Computed values

When NiFe (P4/mmm) is measured, a = 2.533, c = 3.582 Å (diffraction). When NiFe (tetrataenite, P4/mmm) is measured, the density is 8.28 g/cm³. When L10 NiFe [P4/mmm] is calculated with GGA-PBE, the lattice parameter along the a axis is 2.514 Å, the lattice parameter c is 3.576 Å, the density ρ is 8.416 g/cm^3, the mean nearest-neighbor separation is 2.514 Å and the minimum interatomic distance is 2.514 Å.

We ran GGA-PBEsol on a neutral germanium vacancy (V$_{Ge}$) in GeS (germanium monosulfide) [R3m] (in the germanium-rich limit, using a cell of 32 atoms) (remark: doubtful) and found that its defect formation enthalpy ΔH$_{f}$ is 0.6 eV.

When the (010) surface plane of Hf$_{2}$ZrCN$_{2}$ [Imm2] (slab thickness = 6.9 Å) is calculated with GGA-PBE, the mean nearest-neighbor separation is 2.224 Å, the film thickness measured between the outermost atomic centers is 4.696 Å and the minimum interatomic distance is 2.160 Å.

We ran r²SCAN on SrRuBi2 [C2/m] (remark: doubtful) and found that its DOS within ~0.4 eV of E$_{F}$ is 0.383 states/eV per atom.

We ran GGA-PBE on a substitutional arsenic impurity at the silicon site (As$_{Si}$) (site 1 of 2) in 6R-calcium disilicide [R$\bar{3}$m] (1/16 substitution) (remark: doubtful: it includes the strain energy of another functional's geometry) and found that its energy of substitution is 0.2 eV.

We ran MACE-MPA-0 (machine-learned potential) on the (101) surface plane of Ba$_{2}$Mg [I4/mcm] (slab thickness = 5.6 Å) and found that its surface formation energy is 0.3 J m-2.

When the (0001) surface plane of hexagonal niobium disilicide (slab thickness = 10.9 Å) is calculated with GGA-PBEsol, the surface formation energy is 2.5 J m-2.

We ran LDA on a 2D form of VSnS$_{4}$ [P2/m] (1 ML) and found that its cleavage energy is 0.4 J m-2.

When the (10$\bar{1}$0) surface plane of Fe$_{2}$Ni [P$\bar{3}$m1] (slab thickness = 13.5 Å) is calculated with PW91 (remark: doubtful: it includes the strain energy of another functional's geometry), the surface formation energy is 2.4 J m-2.

We ran PBE+D3(BJ) on a 2D form of SbP (antimony phosphide) [Aem2] (4 monolayers) and found that its cleavage energy is 0.8 J m-2.

We ran MACE-MPA-0 (machine-learned potential) on NaBiS$_{2}$ (sodium bismuth sulfide) [R$\bar{3}$m] and found that its V/N is 24 A^3/atom.

We ran MACE-MPA-0+D3(BJ) (machine-learned potential) on the (010) surface plane of YScIn$_{2}$N$_{4}$ [C2/m] (slab thickness = 8.3 Å) and found that its surface formation energy is 2.1 J m-2.